Computed values

Within PET-OMat-S+D3(BJ) (machine-learned potential), Sr<sub>2</sub>SCl<sub>2</sub> (space group P-3m1, #164) is found to have a volume of 28.5 Å³/atom.
Pt<sub>3</sub>Al (space group Pm-3m, #221) was studied in DFT (PBEsol), where its lowest optical phonon at the zone centre (negative if imaginary) equals 103.5 cm⁻¹.
KAgO2 (space group C2/c) was studied in TM, where its volume equals 19.3 Å³/atom.
W<sub>2</sub>TaVC<sub>4</sub> (space group R-3m, #166) was studied in hybrid DFT (HSE06), where its formation energy equals -0.18 eV/atom.
Ag2TeI4 (space group I4/m) (-0.8% biaxial strain in the (100) plane) was studied in SOGGA11-X, where its calculated band gap equals 4.03 eV.
gupeiite (Fe<sub>3</sub>Si) (-1.2% strain applied along the [110] axis) was studied in DFT (r2SCAN), where its volume equals 11.1 Å³/atom. In the lab, unstrained Fe3Si (Fm-3m) shows a volume of 11.34 Å³/atom (diffraction).
Within BEEF-vdW, RbScO2 (space group P63/mmc) (at 1.5 GPa) (remark: without LO-TO splitting) is found to have a highest zone-center phonon frequency of 575 cm-1.
CaZrV2O8 (space group I-4m2) was studied in DD-r²SCANH+SOC, where its calculated band gap equals 4.84 eV.
Ba2Ni2SnSbGe4 (space group Amm2) was studied in DFT (r2SCAN), where its volume equals 22.2 Å³/atom.
ordered Rb<sub>0.5</sub>Li<sub>0.5</sub>HI<sub>2</sub> (space group I222, #23) was studied in HISS, where its lowest optical phonon at the zone centre (negative if imaginary) equals -343.2 cm⁻¹.
Ge4SSe7 (space group P3m1) was studied in rVV10, where its density of states within about 0.4 eV of the Fermi level equals 0.436 states/eV per atom, its shear modulus (Hill average) equals 13.95 GPa, its Young's modulus (Hill average) equals 37.03 GPa, its elastic constant C11 equals 94.22 GPa, its elastic constant C12 equals 40.44 GPa and its elastic constant C13 equals 25.05 GPa.
Mn<sub>2</sub>RuAl<sub>2</sub>Ga (space group I4mm, #107) was studied in DFT (r2SCAN), where its density of states within about 0.4 eV of the Fermi level equals 0.457 states/eV per atom, its spin polarisation near the Fermi level equals -27.66 %, its highest zone-centre vibration of the computed cell equals 382.6 cm⁻¹ and its largest spin moment on one atom equals 3.262 μB.
Within DFT (LDA), Mg2V2O7 (space group C2/m) (-1.5% biaxial strain in the (100) plane) is found to have an energy relative to the unstrained cell of 2.894 meV/atom and a mean in-plane stress, positive in tension of -2.564 GPa.
Within DFT (PBEsol), Zr2ZnIn (space group Cmmm) is found to have a formation energy of -0.31 eV/atom.
ScRhCuSi<sub>2</sub> (space group I-4m2, #119) was studied in DFT (r2SCAN), where its resistivity times mean free path, ρλ (along c) equals 7.162 10⁻¹⁶ Ω m².
Within hybrid DFT (HSE06), Mg<sub>3</sub>Ga<sub>2</sub>O<sub>6</sub> (space group R3m, #160) ((0001) plane strained biaxially by -2.4%) is found to have a calculated band gap of 4.61 eV.